Calculated properties

PBEsol predicts that the neutral oxygen self-interstitial in NiO2F (C222_1) (32-atom cell, μ_i = μ_i(pure element)) (remark: doubtful: the cells may be in different spin or electronic states, so their differences needn't come from the stated change) has a formation energy of 2.02 eV.
r²SCAN-L gives a neutral hafnium vacancy (site 2 of 3) in ordered Hf1.5Zr0.5CS (P3m1) (calculated in a cell of 32 atoms) a density of states within about 0.4 eV of the Fermi level of 0.234 states/eV per atom.
HSE06 predicts that TiRhCoSn (F-43m) (remark: not the ground state) has a net magnetic moment of 0.50 μB per atom.
r2SCAN predicts that a neutral interstitial carbon atom in Pt9Sn2Bi (P4/mmm) (calculated in a cell of 24 atoms) has a density of states within about 0.4 eV of the Fermi level of 0.477 states/eV per atom.
HSE06 predicts that the (11-20) surface of Ba2SrSb2 (P-3m1) (d_slab = 8.6 Å) has a computed smallest direct gap of 0.884 eV.
r²SCAN+rVV10 gives the (001) surface of AuCuSeS3 (P21/m) (15.3 Å film) a computed smallest direct gap of 1.027 eV.
r²SCAN+rVV10 predicts that a neutral interstitial fluorine atom in perovskite ScVO3 (calculated in a cell of 40 atoms) has a computed widest gap near the Fermi level of 0.260 eV and a computed gap between filled and empty levels of 0.000 eV.
v2-sregTM gives the (0001) surface of Co2AlGe2 (P-3m1) (d_slab = 14.1 Å) a density of states within about 0.2 eV of the Fermi level of 0.381 states/eV per atom.
vdW-DF-C09 predicts that an indium dopant on a calcium site (site 1 of 2) in NaCa2AgBr6 (R3) (1 out of 6) (remark: doubtful: it includes the strain energy of another functional's geometry) has a substitution energy of 4.60 eV.
r²SCAN+rVV10 gives Ca2Sc3InO8 (Cm) (remark: doubtful: it includes the strain energy of another functional's geometry) a formation energy of -3.38 eV per atom.
HSE06+D3(BJ) predicts that a gallium dopant on a tin site in SnPtS2Te2 (P3m1) (25% Ga-doped) has a density of states within about 0.4 eV of the Fermi level of 0.152 states/eV per atom.
LDA predicts that the (100) surface of Ni3Al2 (Fdd2) (d_slab = 6.3 Å) has a density of states within about 0.2 eV of the Fermi level of 0.667 states/eV per atom.
PBEsol gives RuIr6Ni (P4/mmm) a density of states within about 0.4 eV of the Fermi level of 1.036 states/eV per atom.
SevenNet-0 (machine-learned potential) gives CoNi2InSb (P-6m2) a lowest optical phonon at the zone centre (negative if imaginary) of 73.62 cm⁻¹.
LDA predicts that the (010) surface of Zr5In (Cmmm) (d_slab = 13.6 Å) (remark: doubtful: it includes the strain energy of another functional's geometry) has a surface energy of 1.91 J/m².
Experimentally, Mg0.2Zn0.8O (wurtzite, P63mc) has a band gap of 3.58 eV (film, 300 K, UV-Vis transmittance and reflectance). r²SCAN+rVV10 gives a nickel dopant on a zinc site (site 2 of 2) in ordered Mg0.2Zn0.8O (Immm) (1 out of 20) a computed widest gap near the Fermi level of 1.943 eV and a computed gap between filled and empty levels of 1.943 eV.